Calculated properties

| crystal | space group | system | functional | remark | result | lab value |
|---|---|---|---|---|---|---|
| gas-phase dissociation MeCHO⁺ → HCO + CH3⁺ | - | parent molecule: acetaldehyde | ωB97M-V//ωB97X-D3(BJ) | not checked against measurements | dissociation energy D_0 3.26 eV | - |
| a-In–Ga–Zn–O with cation ratio In:Ga:Zn = 2:1:3 | - | In atom (bonded to 6 O; to 5 O without the defect; 3.40 Å from the defect) at an O vacancy holding two H (charge 0; as two H on metals; the missing O was bonded to 1 In, 1 Ga and 2 Zn; nearest metals Ga at 1.9 Å, Zn at 2.1 Å, Zn at 2.1 Å, In at 2.4 Å and Zn at 3.3 Å) | r2SCAN | not checked against measurements; a learned potential made the glass; with the core hole its sign may differ | initial-state ΔBE(In 1s) vs. the In mean in the defect-free film 0.07 eV; ΔE_B(In 1s, initial state) with respect to the same site in the defect-free cell 0.05 eV | - |
| ZrO2:Yb (18.8 cat%) in the monoclinic P21/c phase with compensating V_O on 4.69% of sites | - | unstressed, disorder represented by a single Zr26Yb6O61 quasirandom cell | HSE06 on r2SCAN+rVV10 geometries | not checked against measurements; the monoclinic phase is strongly distorted; 4f levels left out | theoretical energy band gap (counting any defect levels) 5.27 eV | - |
| Co at the Σ9 (111)/(-1-15)[1-10] asymmetric tilt grain boundary in fcc Cu | - | substituting for Cu, 1.0 solute atoms per nm² | PBEsol + Landauer transport | the same calculation in r2SCAN missed its lab check on pure metals' clean boundaries; a lower structure may exist; the solute hardly binds there; the solute's site lies off the boundary plane; what a magnetic solute adds depends strongly on the functional; may not be converged | excess specific resistance relative to the clean boundary 0.097 fΩ m²; specific resistance 0.241 fΩ m²; mean electron reflection probability for incidence from the (111) grain 20.7 %; mean electron reflection probability for incidence from the (-1-15) grain 21.9 %; Landauer conductance per unit area 0.8841 ×10¹⁵ S/m² | - |
| MoF6 on amorphous SiO2 bearing 2.1 nm⁻² –OSi(CH3)3 and 2.1 nm⁻² OH | - | molecular adsorption, coverage 0.69 nm⁻² | rev-vdW-DF2//r2SCAN+rVV10 | not checked against measurements; distant slab atoms move, so it may depend on the cell's size; one small patch, and a learned potential made the glass; the surface is metastable, as it has a lower form; at best metastable, as a reacted form is lower in r2SCAN+rVV10 | adsorption energy (negative if bound) -0.21 eV | - |
| gas-phase reaction CuCl(thf) → CuCl + THF | - | thf: tetrahydrofuran | a collision-limit estimate on ωB97M(2)//PBE0-D3(BJ) | not checked against measurements | upper limit of log10 k∞ (k∞ in s⁻¹) at 200 °C 0.2; upper limit of log10 k∞ (k∞ in s⁻¹) at 300 °C 3.2; upper limit of log10 k∞ (k∞ in s⁻¹) at 400 °C 5.3 | - |
| HfCl4 | P2/c | - | rev-vdW-DF2 | has imaginary modes | atomic volume 27.5 Å3/atom | volume = 27.35 Å³/atom (diffraction) |
| the reaction C2H6* → C2H5* + H* on Mo(321) | - | - | RPBE//rev-vdW-DF2 | the reactant is unbound in this method, so this means little | E_a from the adsorbed reactant 0.69 eV | - |